Zn4SnTe5 (R-3m, #166) by HSE06 -> theoretical band-gap energy 0.00 eV
ordered Ti0.25Zr0.75S0.25Se1.75 (P3m1, #156), +3.6% (0001) biaxial strain by rVV10 -> ΔE vs. the undeformed cell 23.22 meV atom⁻¹, ⟨σ∥⟩ (tension positive) 3.977 GPa
Sn2BaCs2Te4 (C2/m, #12) by HSE06 -> ΔHf -1.02 eV per atom
Mn2Co4AlGe (R-3m) by PBEsol -> cell volume per atom 11.2 A^3/atom
BiInS3 (R3m), on the lattice of BiInSe3 by HISS+SOC -> electron band mass 0.38 mₑ
CaCu5-type Co5Y, shear strain of +2.25% between the [11-20] and [1-100] directions by PBEsol -> mean density of states in a window of roughly ±0.2 eV centred on EF 1.570 states/eV per atom, near-EF spin polarization -76.38 %, highest spin magnetic moment among all atomic sites 1.469 μ_B, ΔE vs. the undeformed cell 0.990 meV atom⁻¹, σ_shear 1.148 GPa [measured: unstrained Co5Y (P6/mmm): ordered moment 1.48 μB (for Co, 290 K, neutron powder diffraction)]
hcp Co (P63/mmc, #194) by MACE-MPA-0 (machine-learned potential) -> cell volume per atom 10.9 A^3/atom [measured: volume 11.07 Å³/atom (diffraction)]
Cu2CdSiSe4 (I-42m) by r2SCAN -> cell volume per atom 22.4 A^3/atom
ordered Ir2Te1.25S1.75 (P1, #1), +1.2% (001) biaxial strain by PBEsol -> ΔE vs. the undeformed cell 5.021 meV atom⁻¹, ⟨σ∥⟩ (tension positive) 3.655 GPa
ordered Sr0.5Ca0.5IrIn4 (Pmm2, #25) by PET-OMat-S (machine-learned potential) -> cell volume per atom 24.3 A^3/atom
SnCuAu2 (Fm-3m, #225) by r2SCAN -> volumetric mass density 13.46 g/cm^3, mean distance to the closest neighbouring atom 2.847 Å, cell length a 6.575 Å, mean Au-site bond distance (CN = 8) 2.847 Å
In2PbSe2Te2 (I-4m2, #119) by r2SCAN -> ΔHf -0.37 eV per atom
TaNi5 (P-62m) by r2SCAN -> mean density of states in a window of roughly ±0.2 eV centred on EF 0.761 states/eV per atom
NiGe (C2/m, #12) by SCAN (remark: doubtful: it includes the strain energy of another functional's geometry) -> ΔE relative to P213 -38.32 meV atom⁻¹
NbSn2Al3Ca3O14 (P321, #150) by r2SCAN0 -> theoretical direct band gap 5.974 eV
InScNa2Cl6 (R3, #146), under uniaxial strain of +0.75% in the [1-100] direction by HSE06 -> theoretical band-gap energy 3.67 eV